First-principles data

compound	symmetry	system	expt.	theory	remark	result
orthorhombic HfO₄V	Cmmm, orthorhombic	(1+1) SL	-	LDA+U	-	largest local magnetic moment (spin contribution) 1.030 μB
C (carbon)	-	2D sheet, untwisted bilayer, C facing a hollow of the other layer	-	DFT-HSE06	doubtful	work function φ 4.34 eV
Cu3Sn	P63/mmc	-	Cu3Sn (Cmcm): volume = 14.29 Å³/atom (293 K, diffraction)	WC	-	mean atomic volume 13.9 Å3/atom
tetragonal GeSiSn₂	P-4m2, tetragonal	-	-	DFT-PBEsol	-	cell length a 4.278 Å; cell parameter along the c axis 6.049 Å; density 5.072 g/cm3; ⟨dNN⟩ 2.612 Å; average distance from Sn to its 4 nearest neighbors 2.620 Å
HfSTe	-	sheet	-	PET-MAD-S 1.6 (machine-learned potential)	doubtful: it includes the strain energy of another functional's geometry	E_f -1.37 eV per atom
H2CaCdO2Cl2	P3m1	2 + 2 superlattice	-	HSE06@PBE	-	theoretical band gap 4.33 eV
cubic FeNi₆Pt	Fm-3m, cubic	(1+1) SL	-	revPBE	doubtful: it includes the strain energy of another functional's geometry	E_f -0.07 eV per atom
monoclinic Ge₂MgN₄Sn	Cm, monoclinic	-	-	PET-OMAD-S (machine-learned potential)	-	mean atomic volume 13.3 Å3/atom
BrClPt	-	2D sheet	-	PBE+D3(BJ)	doubtful	work function φ 5.22 eV
orthorhombic CoMnNi₃Pt₃	Pmmm, orthorhombic	(2+2) SL	-	revPBE	-	electronic DOS in a window of about ±0.4 eV centered on the Fermi energy 1.095 states/eV per atom; spin polarisation of the electronic states near the Fermi level -35.17 %; largest local magnetic moment (spin contribution) 3.560 μB
Sn2Si2CGe3	Pmm2	-	-	MACE-MPA-0 (machine-learned potential)	-	shear modulus (VRH average) 17.04 GPa; modulus of elasticity (Hill average) 46.53 GPa; Poisson's ratio (Hill) 0.365; Vickers hardness predicted by an empirical model 2.574 GPa; polycrystalline longitudinal elastic wave velocity vl 3.991 km s⁻¹; vt (polycrystal) 1.840 km s⁻¹
orthorhombic CuGe₂Ni₂	Pmma, orthorhombic	-	-	DFT-r2SCAN	-	electronic DOS in a window of about ±0.4 eV centered on the Fermi energy 0.422 states/eV per atom